Calculated properties

rock-salt CdS (Fm-3m) was studied in PET-OMat-S (machine-learned potential), where its volume equals 20.9 Å³/atom. In experiments on CdS (F-43m), the volume is 24.81 Å³/atom (diffraction). Cs2AgIrCl6 (P-3m1, no. 164) was studied in HSE06, where its theoretical smallest direct gap equals 3.592 eV.